According to SevenNet-0+D3(BJ) (machine-learned potential), orthorhombic Li2TiO3 (space group Cmmm) has a volume of 9 Å³/atom. Experimentally, Li2TiO3 (C2/c) has a volume of 8.86 Å³/atom (diffraction).

At the OFR2 level, tetragonal Sc4TiC4 (space group I4/m) shows a density of states within about 0.2 eV of the Fermi level of 0.662 states/eV per atom.

At the HISS level, orthorhombic TiNb2MoN4 (space group Pmm2) shows a density of states within about 0.2 eV of the Fermi level of 0.086 states/eV per atom.

According to r²SCAN, Zn3CdO2SeS (space group P1) has a density of 5.537 g/cm³, a mean distance to the nearest neighbour of 2.111 Å, a lattice constant a of 5.108 Å, a lattice constant b of 5.214 Å, a lattice constant c of 6.156 Å and a mean distance from S to its 4 nearest neighbours of 2.400 Å.

According to HSE06, orthorhombic YSF (space group Pnma) ((001) biaxial strain, ε = -1%) has a calculated band gap of 4.1 eV.

At the r²SCAN level, tetragonal ZrZnAl2 (space group P4/mmm) shows a lattice constant a of 4.077 Å, a lattice constant c of 4.023 Å, a density of 5.229 g/cm³, a mean distance to the nearest neighbour of 2.864 Å and a mean distance from Al to its 12 nearest neighbours of 2.870 Å.

According to r2SCAN+rVV10, TaMoCoPt (space group Pmmm) has a volume of 14 Å³/atom.

According to GGA-PBEsol, orthorhombic HfMo2N (space group Cmmm) has an energy of formation of -0.5 eV/atom.

At the HSE06 level, orthorhombic TaMoAu (space group Cmmm) shows an energy of formation of 0.0 eV/atom.

At the EAM (force field) level, Ag5Cu (space group P4/mmm) shows a shear modulus (Hill average) of 32.85 GPa, a Young's modulus (Hill average) of 89.63 GPa, an elastic constant C11 of 167.2 GPa, an elastic constant C12 of 67.33 GPa, an elastic constant C13 of 98.63 GPa and an elastic constant C33 of 126.8 GPa.

At the r²SCAN level, Ta10NiPt (space group C2/m) shows a mean distance from Pt to its 8 nearest neighbours of 2.800 Å and a mean distance from Ni to its 8 nearest neighbours of 2.782 Å.

At the HISS+SOC level, hexagonal Ca2PtAuP2 (space group P-6m2) shows a lowest optical phonon at the zone centre (negative if imaginary) of 56.00 cm⁻¹.

According to GGA-PBEsol, monoclinic Pb2Cd2S3Te (space group Pm) (remark: without LO-TO splitting) has a top optical phonon of 290 cm-1.

At the GAM level, Pb4SnS4Se (space group R-3m) (+2% biaxial strain in the (0001) plane, other dimensions held) (remark: without LO-TO splitting) shows a top optical phonon of 205 cm-1.

At the GGA-PBEsol level, orthorhombic Cr2FeAl (space group Pmmm) (remark: doubtful) shows a net moment of 0.2 μB/atom.

At the WC level, cubic ScLiZnAl (space group F-43m) shows a density of states within about 0.2 eV of the Fermi level of 0.388 states/eV per atom and a mean Fermi velocity of 5.673 10⁵ m/s.

At the r²SCAN level, cubic IrCoAl2 (space group Fm-3m) shows a density of 10.16 g/cm³, a mean distance to the nearest neighbour of 2.530 Å, a lattice constant a of 5.843 Å and a mean distance from the Co site to its 8 nearest neighbours of 2.530 Å.

According to LDA, CdHgTe2 (space group P-4m2) (remark: doubtful: it includes the strain energy of another functional's geometry) has an energy of mixing from CdTe and HgTe in the F-43m structure of 3.476 meV/atom.

According to r²SCAN, hexagonal FeNiP (space group P-62m) ([11-20]–[0001] shear strain: +5.4%) has a net moment of 0.7 μB/atom.

According to r2SCAN+D3(BJ), orthorhombic BeZn3SeS3 (space group Pmm2) has a volume of 19 Å³/atom.

According to GGA-PBEsol, hexagonal Mo4InB2P (space group P-6m2) has a bulk modulus of 204 GPa.

According to MS-PBEl, CaPdGa6 (space group P4/mmm) (on the lattice of CaPdAl6) has a density of states within about 0.2 eV of the Fermi level of 0.310 states/eV per atom.

According to HSE06, monoclinic K4H2ClBr (space group P2/m) (6 GPa) has a calculated band gap of 5.4 eV.

At the r²SCAN level, orthorhombic VCo2 (space group Immm) (remark: doubtful) shows a density of states within about 0.2 eV of the Fermi level of 0.836 states/eV per atom, a mean Fermi velocity of 3.408 10⁵ m/s, a spin polarisation near the Fermi level of -24.46 % and a largest spin moment on one atom of 1.557 μB.

According to HISS, monoclinic Ru5Ge (space group P2/m) has a bulk modulus of 307 GPa.

According to HSE12s, W3MoRu2 (space group P4/mmm) (on the lattice of Nb3MoRu2) has a density of states within about 0.2 eV of the Fermi level of 0.899 states/eV per atom.

According to rev-vdW-DF2, trigonal RbCu3OSe (space group P3m1) has a volume of 23 Å³/atom.

According to MACE-MPA-0+D3(BJ) (machine-learned potential), monoclinic MgNbVO2F8 (space group Cm) (remark: doubtful: it relaxed to a cell whose proportions differ from the given one's by over 8%; without LO-TO splitting) has a top optical phonon of 1062 cm-1.

At the GAM level, tetragonal ZrNi2Si2 (space group I4/mmm) shows a lowest optical phonon at the zone centre (negative if imaginary) of 220.4 cm⁻¹.

According to r2SCANh, rhombohedral InAl4AsSb4 (space group R3m) has a calculated smallest direct gap of 1.287 eV.

At the r2SCAN+D4 level, rhombohedral ordered Rb2Se0.5Te0.5 (space group R-3m) shows an energy of formation of -1.2 eV/atom.

According to GGA-PBEsol, trigonal MgZn2SeTe2 (space group P3m1) (under uniaxial strain of +3.6% in the [0001] direction) (remark: without LO-TO splitting) has a top optical phonon of 295 cm-1.